Q: What does hybrid DFT (HSE06) give for Ga₃AlCo₄Y₂ (space group Amm2)?
A: The electronic density of states near the Fermi level (within about 0.2 eV) is 0.368 states/eV per atom.

Q: What does DFT (r2SCAN) give for Mo₂ZrHf (space group P4/mmm)?
A: The atomic volume is 18.3 Å³ per atom.

Task: estimate the DFT (r2SCAN) result for lanthanum tungsten nitride (LaWN₃) (space group P2₁/m).
Answer: static dielectric constant κ 28.6

Task: estimate the DFT (PBEsol) result for wurtzite beryllia ((101̄0)-plane biaxial strain: -1%).
Answer: atomic volume 6.8 Å³ per atom
As measured, unstrained BeO (P63mc) has a volume of 6.90 Å³/atom (diffraction).

Q: What does DFT-LDA give for InCsS₂ (space group I4̄m2)?
A: The effective mass of electrons is 0.23 m_e.

Q: What does MACE-MPA-0 (machine-learned potential) give for ilmenite-type sodium manganese trichloride?
A: The formation energy is -1.51 eV per atom.
In the lab, NaMnCl3 (R-3) shows a formation enthalpy of -214.5 kcal/mol (298 K, solution calorimetry).

Q: What does hybrid DFT (HSE06) give for TeOBr2I2 (space group C2/m) (on the lattice of WOBr2I2)?
A: The calculated band gap Eg is 0.00 eV.

Q: What does DFT (PBEsol) give for MoNiMn₂O₆ (space group R3) (remark: without LO-TO splitting)?
A: The highest phonon wavenumber at q = 0 (without LO–TO splitting) is 579 cm^-1.